{"formula": "PbCl2-type CaF2", "xc": "r2SCAN", "remark": "without LO-TO splitting", "highest zone-center phonon frequency [cm-1]": 428, "observed": "CaF2 (fluorite, Fm-3m): highest zone-centre phonon = 320 cm⁻¹ (Raman spectroscopy)"}
{"formula": "tetragonal PbO2", "sg": "I4/m, No. 87", "xc": "HSE06", "remark": "without LO-TO splitting", "highest zone-center phonon frequency [cm-1]": 656, "observed": "PbO2 (P42/mnm): highest zone-centre phonon = 653 cm⁻¹ (Raman)"}